Simulation summary

Calculations on MgPb3O4 (P-43m, #215) with r2SCAN yield a mean electron effective mass of 0.76 m_e.
Calculations on Cd2MnS3 (P6_3mc, #186) with r2SCAN (remark: not the ground state; without LO-TO splitting) yield a highest zone-center phonon frequency of 324 cm-1.
With PET-OMat-S (machine-learned potential), we obtain for Si3Sb4 (P6_3/m, #176) an elastic constant C44 of 8.97 GPa, a Poisson's ratio (Hill average) of 0.376, a longitudinal speed of sound in a polycrystal of 3.372 km/s, a transverse speed of sound in a polycrystal of 1.502 km/s and an elastic Debye temperature of 157.4 K.
With r2SCAN, we obtain for Co2NiSi3P6 (C2, #5) a lattice constant a of 11.80 Å, a lattice constant b of 4.969 Å, a lattice constant c of 7.306 Å, a density of 3.736 g/cm³, a mean distance to the nearest neighbour of 2.180 Å and a β of the conventional cell of 112.1 °.
With PET-OMat-S (machine-learned potential), we obtain for Hf3Pd (P4/mmm, #123) a shear modulus (Hill average) of 47.09 GPa, a Young's modulus (Hill average) of 125.1 GPa, an elastic constant C11 of 182.3 GPa, an elastic constant C12 of 80.38 GPa, an elastic constant C13 of 104.6 GPa and an elastic constant C33 of 148.6 GPa.
Calculations on Ag2ZnSiS2TeSe (Cm, #8) with PBEsol yield a bulk modulus of 59 GPa.
With SevenNet-l3i5+D3(BJ) (machine-learned potential), we obtain for Li3Au3HF5 (Cm, #8) a formation energy of -1.64 eV/atom.
Calculations on AuCu2In (P4/mmm) with PBEsol yield an elastic constant C33 of 149.2 GPa, an elastic constant C44 of 61.31 GPa, a Drude plasma energy (mean over directions) of 8.567 eV, a Drude plasma energy (in the basal plane) of 8.621 eV, a Drude plasma energy (along c) of 8.456 eV and a resistivity times mean free path, ρλ (mean over directions) of 8.235 10⁻¹⁶ Ω m².
Calculations on LaOsSi3 (Fmm2, #42) with r²SCAN+SOC yield a volume of 18.4 Å³/atom.
With HSE06, we obtain for ScZrN (P3m1, #156) a formation energy of -1.31 eV/atom.
Calculations on Na3As (P63/mmc) with WC yield a volume of 25.1 Å³/atom. Experimentally, it has a volume of 25.17 Å³/atom (diffraction).
Calculations on Li2CaPbBr6 (R3, #146) with PBEsol yield a calculated band gap of 3.52 eV.